Al2 Cu1 Pt1 Ru2 (space group Cmmm), (100) surface, 8.3 Å film; BLYP; WF 4.26 eV
B2 C2 Lu1 (space group P4/mbm), N_C center, 12.5% N; SCAN; density of electronic states g(E) within roughly 0.4 eV on either side of the Fermi level 0.170 states/eV per atom
C1 Ge4 Sn3 (space group P3m1), neutral v_C center, 32-atom cell; r2SCAN meta-GGA; density of electronic states g(E) within roughly 0.4 eV on either side of the Fermi level 0.218 states/eV per atom
HoCr6Ge6 (space group P6/mmm), Si substituting for Ge (site 2 of 3), 5.56% Si; DFT (PBEsol); spin polarisation in the vicinity of the Fermi level -25.10 %; total spin magnetic moment of the cell 11.56 μB; highest spin moment of any atom 3.677 μB
Ag6 Pt7 (space group R-3m), (10-11) surface, 13.5 Å film; HISS; theoretical VBM–CBM gap 0.00 eV
Ta5Cu (space group C2/m), (110) surface, 12.8 Å film; r2SCAN meta-GGA; WF 3.84 eV
CaLa3Fe4O12 (space group Pm), neutral O vacancy (site 5 of 8), 40-atom cell, from the pure elements; r²SCAN+rVV10 (remark: doubtful: it includes the strain energy of another functional's geometry); ΔEf 3.59 eV
Mn2CoAl (space group F-43m), W substituting for Mn (next to 4 Co and 4 Mn), 1 in 16; DFT (PBEsol) (remark: doubtful); substitution energy E_sub 0.20 eV
Ba3 Ca4 (space group I4/mmm), (001) surface, 15.5 Å film; BEEF-vdW; WF 2.46 eV
Hf1 S8 Sn2 Zr1 (space group C2/m), Br_S center (next to 1 Hf, 1 Sn and 1 Zr), 1 in 32; r2SCAN meta-GGA; substitution energy E_sub -0.69 eV
Nb2VW (space group Fm-3m), (110) surface, 6.7 Å film; DFT (PBEsol); surface energy γ 2.72 J m-2
Co3 Ir3 Nb1 W1 (space group Amm2), Cu_Ir center (site 1 of 2), 1 in 12; r2SCAN meta-GGA; density of electronic states g(E) within roughly 0.4 eV on either side of the Fermi level 0.524 states/eV per atom; spin polarisation in the vicinity of the Fermi level -9.01 %; total spin magnetic moment of the cell 10.9 μB; highest spin moment of any atom 1.462 μB
FeTa2O6 (iron(II) tantalate) (space group C2/m), neutral v_Ta center, 36-atom cell, from the pure elements; MS-PBEl (remark: doubtful: it includes the strain energy of another functional's geometry); ΔEf 8.09 eV
As2 Bi1 Sb1 (space group R3m); optB86b-vdW; density of electronic states g(E) within roughly 0.4 eV on either side of the Fermi level 0.196 states/eV per atom
Cu1 Pb1 Sc1 (space group P-62m); N12; density of electronic states g(E) within roughly 0.4 eV on either side of the Fermi level 0.322 states/eV per atom
Co1 Cr1 P2 (space group P21/m), (010) surface, 6.1 Å film; r2SCAN meta-GGA (remark: doubtful: it includes the strain energy of another functional's geometry); surface energy γ 1.83 J m-2
Al1 La1 Mg1 Y1, (110) thin film, about 8 Å thick, with Ce for the outermost La; MVS (remark: doubtful); WF 3.60 eV
Ag1 Mg1 Pt1 Zr1 (space group F-43m), (110) surface, 4.6 Å film; r2SCAN meta-GGA; avg. NN distance rNN 2.748 Å; extent of the slab's atomic coordinates along the surface normal 3.425 Å; shortest nearest-neighbor distance 2.576 Å
Ir1 La1 O6 Sb1 (space group P312), (11-20) surface, 5.3 Å film; r2SCAN meta-GGA; VBM depth below vacuum 5.82 eV
Al1 In5 P5 Sb1 (space group P3m1), Si_P center (site 2 of 5), 1 in 15; HSE06 hybrid DFT (remark: doubtful: it includes the strain energy of another functional's geometry); substitution energy E_sub 1.72 eV
β-tungsten diphosphide, Ag_W center, 8.33% Ag; DFT-LDA (remark: doubtful: the average over energy may be far from the value at the Fermi level itself, and can even change the other way); density of electronic states g(E) within roughly 0.4 eV on either side of the Fermi level 0.239 states/eV per atom
Ge1 N2 Sr1 (space group P21/c), neutral v_Sr center, 32-atom cell, from the pure elements; r2SCAN meta-GGA; ΔEf 6.28 eV
Mg2 Pd8 Pt3 (space group P-1), neutral Pt_Pd center (next to 2 Mg, 8 Pd and 2 Pt), 26-atom cell; r²SCAN+SOC; density of electronic states g(E) within roughly 0.4 eV on either side of the Fermi level 0.992 states/eV per atom
Au1 Co2 Te4 (space group I41/amd), Ni_Co center, 1 in 8; optB86b-vdW; density of electronic states g(E) within roughly 0.4 eV on either side of the Fermi level 0.438 states/eV per atom
S1 Sc2 Se1 (space group R3m), (11-20) surface, 9.1 Å film; r2SCAN meta-GGA; density of electronic states g(E) within roughly 0.2 eV on either side of the Fermi level 0.582 states/eV per atom
Al1 Ga1 Ta16 (space group C2/m); DFT (PBEsol); volume per atom 17.5 Å³/atom
K2 O4 Os1 Rb1 (space group I-4m2); LDA+SOC; magnetic moment 0.11 μB per atom
CdSbO3 (space group R3); TASK; theoretical largest gap near EF 2.028 eV; theoretical energy separation between the highest filled and lowest empty states 2.028 eV
C1 La3 Tl1 (space group Pm-3m); HSEsol; density of electronic states g(E) within roughly 0.4 eV on either side of the Fermi level 0.489 states/eV per atom
beta-GaS (space group P63/mmc), Mo substituting for S, 1 in 16; PBE0 (remark: doubtful); theoretical largest gap near EF 0.201 eV; theoretical energy separation between the highest filled and lowest empty states 0.000 eV; vs experimental value: undoped GaS (beta polytype, hexagonal, P63/mmc): band gap = 2.59 eV (77 K)
As1 Co2 P1 Sr1 (space group I4mm), (100) surface, 3.8 Å film; HSE06 hybrid DFT (remark: doubtful); magnetic moment 0.67 μB per atom
Na2CN2 (space group C2/m), (010) surface, 14.8 Å film; r2SCAN meta-GGA; VBM depth below vacuum 4.58 eV